Calculated properties

ordered PdIn$_{0.5}$Al$_{1.5}$ (Fmm2)
functional: DFT (PBEsol)
average volume per atom: 16.9 Å³/atom

In$_{2}$NP (P$\bar{4}$m2)
functional: PET-MAD-S 1.6 (machine-learned potential)
average volume per atom: 20.1 Å³/atom

perovskite MgGeO3 (Pnma), +1% biaxial strain in the (001) plane
functional: DFT-LDA
average volume per atom: 9.1 Å³/atom
measured: unstrained MgGeO3 (C2/c): volume = 10.88 Å³/atom (293 K, diffraction)

Li$_{4}$TaCo$_{3}$O$_{8}$ (lithium tantalum cobalt oxide) (R$\bar{3}$m), -3% uniaxial strain along [0001]
functional: DFT (PBEsol)
average volume per atom: 8.8 Å³/atom

TiNbN$_{2}$ (titanium niobium nitride) (I4$_{1}$/amd)
functional: DFT (r2SCAN)
average volume per atom: 10.1 Å³/atom

tin carbide (SnC) (R3m)
functional: DFT (PBEsol)
average volume per atom: 15.9 Å³/atom

zinc-blende GaAs (F-43m), +0.75% biaxial strain in the (110) plane
functional: MACE-MPA-0 (machine-learned potential)
average volume per atom: 23.9 Å³/atom
measured: unstrained GaAs (F-43m): volume = 22.59 Å³/atom (diffraction)

In2AlAsSb2 (P3m1), +0.8% biaxial strain in the (0001) plane
functional: DFT (PBEsol)
average volume per atom: 30.9 Å³/atom

Bi2SeTe2 (R-3m)
functional: DFT-LDA
average volume per atom: 31.3 Å³/atom

ordered Cs$_{0.6}$K$_{0.4}$Cl (P4/mmm)
functional: PET-MAD-S 1.6 (machine-learned potential)
average volume per atom: 32.0 Å³/atom

InGa$_{2}$AlP$_{4}$ (indium gallium aluminum phosphide) (Cm), -2% biaxial strain in the (010) plane
functional: PET-MAD-S 1.6 (machine-learned potential)
average volume per atom: 21.0 Å³/atom

NbWB$_{2}$ (niobium tungsten boride) (Amm2)
functional: MACE-MPA-0 (machine-learned potential)
average volume per atom: 11.0 Å³/atom